First-principles data

1. monoclinic ZnSr2O2Br2 (C2/m), biaxial ε∥ = -0.5%, (100) plane: AM05 calculated Eg 3.64 eV
2. tetragonal ordered Sc2Hf0.5Ti0.5In3 (I4/mmm), biaxial ε∥ = +0.75%, (001) plane: HSE06 calculated Eg 0.00 eV
3. trigonal Bi4As2S3 (P-3m1): HSE06+D3 calculated Eg 0.94 eV
4. zinc-blende Si0.5Ge0.5 (F-43m): LDA calculated Eg 0.48 eV [measured: Si0.5Ge0.5 (alloy, amorphous): optical gap = 1.43 eV (film, hydrogenated a-Si,Ge:H, about 50 at.% Ge, magnetron sputtered, Tauc plot)]
5. monoclinic Al3Sb2As (Cm): HSE06 calculated Eg 1.23 eV
6. orthorhombic InAlRaTe4 (I222), -2.4% uniaxial strain parallel to [100]: HSEsol calculated Eg 1.73 eV
7. tetragonal Co2CaGe2 (I4/mmm), in the BaCo2Ge2 lattice: WC calculated Eg 0.00 eV
8. monoclinic ordered Hf0.5Ti0.5S3 (Pm): DD-r2SCANH calculated Eg 1.59 eV
9. HgAl2Se2 (R-3m), on the lattice of HgGa2Se2: MN15 calculated Eg 3.54 eV
10. orthorhombic InNa3P2 (Ibam), biaxial ε∥ = -2%, (001) plane: DSH calculated Eg 1.85 eV [measured: unstrained InNa3P2 (P21/c): band gap = 1.37 eV (powder, UV-Vis reflectance)]
11. trigonal ordered In0.25Ga0.625Al0.125N (P3m1): HISS+SOC calculated Eg 2.05 eV
12. triclinic CaGe2O5, biaxial ε∥ = +1%, (100) plane: HSE06 calculated Eg 4.43 eV
13. AuTaO3 (R-3c): PBEsol calculated Eg 0.84 eV
14. monoclinic ordered Cs0.5Rb0.5Al0.5In0.5O2 (P2/m): HSE06 calculated Eg 3.95 eV
15. trigonal Zn4Hg2S3Se3 (P3m1), +2% uniaxial strain parallel to [0001]: HSE06 calculated Eg 1.42 eV
16. orthorhombic CuLuBaSe3 (Cmcm): PBEsol calculated Eg 0.78 eV
17. tetragonal ordered Si0.125Ge0.875 (P-4m2), -1% uniaxial strain parallel to [110]: HISS calculated Eg 1.10 eV
18. HfSiO4 (I41/amd), +1% biaxial strain in the (100) plane: r2SCAN+SOC calculated Eg 5.91 eV [measured: unstrained HfSiO4 (amorphous): band gap = 6.0 eV]
19. trigonal Al2GaAs3 (P3m1), biaxial ε∥ = +2%, (10-10) plane: TASK calculated Eg 1.96 eV
20. trigonal In3Pd2Ni (P-3m1), in the Pd2PtIn3 lattice: HSE06 calculated Eg 0.00 eV
21. tetragonal YTeCl (P4/nmm): HSEsol calculated Eg 1.18 eV
22. hexagonal ZnPbSSe (P6_3mc): TPSSh calculated Eg 1.10 eV
23. monoclinic BiY3O2S4 (Cm): PBEsol calculated Eg 1.46 eV
24. cubic Na2CsAs (Fm-3m): r²SCAN calculated Eg 1.23 eV
25. orthorhombic ordered HgS0.25Te0.75 (Pmm2): r2SCAN+D3(BJ)-ATM calculated Eg 0.00 eV
26. tetragonal ordered In0.25Ga0.25Al0.5N (I-42m): evGW0@r2SCAN calculated Eg 3.38 eV
27. cubic TiRaO3 (Pm-3m), in the RaHfO3 lattice: PBEsol calculated Eg 1.53 eV
28. ScNiSn (F-43m): HSE06 calculated Eg 0.00 eV
29. Na2Ga2OSe3 (C2), +1% uniaxial strain along [010]: r²SCAN calculated Eg 2.28 eV
30. Li2MnSnSe4 (I-4), +3% biaxial strain in the (001) plane, other dimensions held: HSE06 calculated Eg 2.54 eV [measured: unstrained Li2MnSnSe4 (orthorhombic): band gap = 2.03 eV]
31. cubic AlNiFeTi (F-43m), biaxial ε∥ = +4.5%, (001) plane: WC calculated Eg 0.00 eV
32. wurtzite-kesterite ZnAg2SiS4: DD-PBE0 calculated Eg 3.05 eV [measured: optical gap = 3.28 eV]